compound & space group & case & measured & functional & volume per atom [Å^3/atom] \\
\hline
theta-Al$_{2}$O$_{3}$ & - & (001) in-plane biaxial strain of -1% & unstrained Al2O3 (C2/m): volume 9.37 Å³/atom (diffraction) & DFT-PBEsol & 9.3 \\
La$_{2}$PdCuSb$_{4}$ & P$\bar{4}$m2, #115 & (001) in-plane biaxial strain of -1.5% & - & DFT-PBEsol & 24.1 \\
ordered In$_{0.5}$Ga$_{0.5}$P$_{0.25}$As$_{0.75}$ & Pm, #6 & - & - & PET-OMat-S (machine-learned potential) & 25.8 \\
IrSi & P2$_{1}$3, #198 & - & IrSi (Pnma): volume 13.99 Å³/atom (diffraction) & DFT-PBE & 13.6 \\